Computed values

We ran PET-OMAD-S (machine-learned potential) on RbK2Tl3I6 in C2/m and found that its enthalpy of formation is -1.14 eV atom⁻¹.
We ran PBEsol on palladium(II) hexafluoropalladate(IV) (PdF3) in P321, trigonal and found that its enthalpy of formation is -1.20 eV atom⁻¹. When PdF3 (R-3) is measured, the formation enthalpy is -482 kJ/mol.